GGA-PBEsol run on dhcp Cu finished: lowest zone-centre optic mode frequency (negative when imaginary) = 78.94 1/cm
GGA-PBEsol run on aluminum lead silicide Al4PbSi in R3m, #160 finished: enthalpy of formation = 0.3 eV per atom
r²SCAN+rVV10 run on zincblende AlSb, uniaxial strain ∥ [110]: -1.6% finished: mean atomic volume = 29 Å³ per atom [expt.: unstrained AlSb (F-43m): volume = 28.86 Å³/atom (diffraction)]
r²SCAN run on BaSrZr2O6 in P4/mmm, at 4.5 GPa finished: conduction-band effective mass = 0.50 m_0
GGA-PBEsol run on gadolinium copper indium oxide GdCuInO4 in I4mm, #107, pressure: 6 GPa finished: volume change = -3.546 %
r²SCAN run on ReSSe, two-dimensional crystal finished: DOS near EF (about ±0.2 eV) = 1.021 states/eV per atom
PET-OMAD-S (machine-learned potential) run on Si7C4Ge3 in Cm, #8 finished: enthalpy of formation = 0.1 eV per atom
MACE-MPA-0 (machine-learned potential) run on magnesium zinc sulfide Mg4ZnS5 in I4/m, #87 finished: arithmetic mean of the Voigt and Reuss shear moduli = 46.26 GPa, isotropic Young's modulus in the Voigt–Reuss–Hill (VRH) scheme = 114.6 GPa, elastic modulus C11 = 130.0 GPa, elastic modulus C12 = 42.90 GPa, elastic modulus C13 = 45.59 GPa, elastic modulus C33 = 128.6 GPa
GGA-PBEsol run on lithium lanthanum tantalum oxide LiLa2TaO6 in P2_1/c, #14, (001) in-plane biaxial strain of +1% (remark: doubtful) finished: reciprocal of the direction-averaged inverse hole effective mass = 2.071 m_0
PET-OMAD-S (machine-learned potential) run on Ga2BP3 in P3m1 finished: bulk modulus B0 = 98 GPa
LDA run on vanadium tantalum niobium oxide V2TaNbO8 in C2/m, #12, (100) in-plane biaxial strain of -3% finished: net spin moment = 0.3 μB per atom
r²SCAN run on manganese zinc selenide MnZnSe2 in P3m1, #156, (11-20) in-plane biaxial strain of -2.4% finished: highest spin moment of any atom = 4.401 Bohr magnetons
GGA-PBE run on magnesium zinc indium oxide MgZnIn4O8 in F-43m, #216 finished: total (electronic + ionic) dielectric constant = 11
GLLB-SC run on gamma-Ge3N4 in Fd-3m finished: conduction-band effective mass = 0.18 m_0
PET-OMAD-S (machine-learned potential) run on LiNbO3 in P4mm (remark: doubtful: the cells may differ in a second way, such as a distortion that only some of them made, so their differences needn't come from the stated change) finished: mean atomic volume = 12 Å³ per atom [expt.: LiNbO3 (R3c): volume = 10.62 Å³/atom (300 K, diffraction)]
r²SCAN run on mercury sulfide HgS in P6_3mc, #186, initial space group P63mc, form 2 finished: elastic modulus C44 = 12.28 GPa, ΔE relative to P63mc (form 1) = 0.31 meV per atom, Hill-averaged Poisson ratio = 0.385, isotropic aggregate VP = 3.241 km s⁻¹, transverse sound velocity vt of the polycrystalline aggregate = 1.402 km s⁻¹, Debye temperature from elastic wave velocities = 158.8 K [expt.: HgS (cinnabar, P3121): longitudinal speed of sound = 2.4 km/s, transverse speed of sound = 1.27 km/s; HgS (phase not stated): Debye temperature = 152 K (calorimetric, extrapolated to 0 K)]
GGA-PBEsol run on intermetallic Fe2Pt3Ni3 in P4mm, #99 finished: enthalpy of formation = -0.1 eV per atom
GGA-PBE run on potassium lithium tantalum selenide KLiTa2Se6 in R3, #146 finished: mean atomic volume = 25 Å³ per atom
SevenNet-0 (machine-learned potential) run on indium hafnium manganese silicide In2HfMnSi2 in P-3m1, #164 finished: mean atomic volume = 18 Å³ per atom
rev-vdW-DF2 run on TaSiCSn in R3m, #160 finished: DOS near EF (about ±0.2 eV) = 0.549 states/eV per atom, ⟨vF⟩ = 4.582 10⁵ m/s
r²SCAN+rVV10 run on Sc2Ge2Te5 in P-3m1, #164, (11-20) in-plane biaxial strain of +0.5% finished: mean atomic volume = 29 Å³ per atom
LDA run on Ga2S3 in Imm2, at 6 GPa finished: calculated band-gap energy = 1.4 eV [expt.: Ga2S3 (α, monoclinic, Cc) at ambient pressure: optical gap = 3.44 eV]
LDA run on intermetallic NiCu in C2/m, #12, uniaxial strain ∥ [010]: +1.2% finished: ⟨vF⟩ = 2.369 10⁵ m/s, total energy per atom referenced to zero strain = 0.898 meV per atom, uniaxial normal stress (compression negative) = 2.434 GPa
GGA-PBE run on rutile TiO2 finished: unit cell dimension a = 4.648 Å, cell length c = 2.970 Å, mass density = 4.135 g/cm3, average nearest-neighbor distance = 1.962 Å [expt.: a = 4.585, c = 2.953 Å (rutile), density = 4.25 g/cm³ (rutile, from X-ray cell)]
r²SCAN run on intermetallic Th2Pd in I4/mcm, #140 finished: mass density = 11.86 g/cm3, average nearest-neighbor distance = 3.073 Å, unit cell dimension a = 7.328 Å, cell length c = 5.951 Å, mean bond length between the Pd site and its 10 nearest neighbours = 3.093 Å [expt.: a = 7.33, c = 5.93 Å (CuAl2 type)]
HSE run on scandium aluminum nitride Sc5AlN6 in C2/m, #12, (001) in-plane biaxial strain of +2% finished: calculated band-gap energy = 1.2 eV
CHGNet 0.3.0 (machine-learned potential) run on intermetallic RhCo in R-3m, #166, uniaxial strain ∥ [1-100]: +1% finished: mean atomic volume = 13 Å³ per atom
GGA-PBE run on niobium molybdenum nitride NbMoN2 in P-3m1, #164, (0001) in-plane biaxial strain of +0.8% finished: mean atomic volume = 11 Å³ per atom
PET-OMAD-S (machine-learned potential) run on Co3Ni3Sn4TeS3 in Cm, #8, uniaxial strain ∥ [010]: -2.4% finished: mean atomic volume = 16 Å³ per atom
GGA-PBEsol run on B4SbP3 in P-43m finished: mass density = 4.136 g/cm3, average nearest-neighbor distance = 2.015 Å, unit cell dimension a = 4.696 Å, mean bond length between the B site and its 4 nearest neighbours = 2.036 Å
GGA-PBEsol run on copper scandium gallium oxide Cu2ScGaO4 in P-3m1, #164 finished: mean atomic volume = 12 Å³ per atom
rigid-ion Morse (force field) run on SnSi2O6 in C2, +0.8% biaxial strain in the (001) plane finished: total energy per atom referenced to zero strain = 0.329 meV per atom, mean in-plane stress σ∥ (positive = tensile) = 0.452 GPa